Simulation summary

* perovskite RbCoF3: r2SCAN+rVV10 spin moment at the Co site 2.59 μB; vs experiment: RbCoF3 (phase not stated): ordered moment = 3 μB (for Co, 4.2 K)
* titanium chloride TiCl4 [P2_1/c, #14]: PBEsol computed band-gap energy 3.5 eV
* Ag2MoI4O14 [C2/c, #15]: r2SCAN+rVV10 cohesive energy (Ec) 3.44 eV/atom
* NiWO4 [P2/c]: BLYP average volume per atom 11 Å³/atom; vs experiment: volume = 10.65 Å³/atom (diffraction)
* RbAg2SbS4 [P3_221, #154]: HSE06+D3 formation energy -0.5 eV/atom
* rock-salt VO [Fm-3m]: AM05 (remark: in its own antiferromagnetic order) magnetic moment 0.0 μB/atom
* CeRh3 [Pm-3m]: r2SCAN+D3 formation energy -0.7 eV/atom
* chalcopyrite CuGaSe2 [I-42d, #122], using the r²SCAN-relaxed structure: GLLB-SC computed band-gap energy 1.0 eV; vs experiment: band gap = 1.7 eV (chalcopyrite, direct)
* α-NbO2: LDA (remark: of the electrons alone, at long wavelengths) RI 3.94, linear birefringence 0.289
* L12 ErPt3: PET-OMat (a learned potential that was trained on PBE), at its own relaxed structure and not DFT's formation energy -1.1 eV/atom; vs experiment: formation enthalpy = -374.4 kJ/mol, or -0.9701 eV/atom (powder, direct synthesis calorimetry)
* CuCd(SeO3)2 [P21/c]: r2SCAN (remark: in its own antiferromagnetic order) magnetic moment 0.0 μB/atom
* zinc arsenide ZnAs [Pbca, #61], using the r²SCAN-relaxed structure: G0W0 from r2SCAN computed band-gap energy 0.9 eV; vs experiment: band gap = 0.9 eV (diffuse reflectance)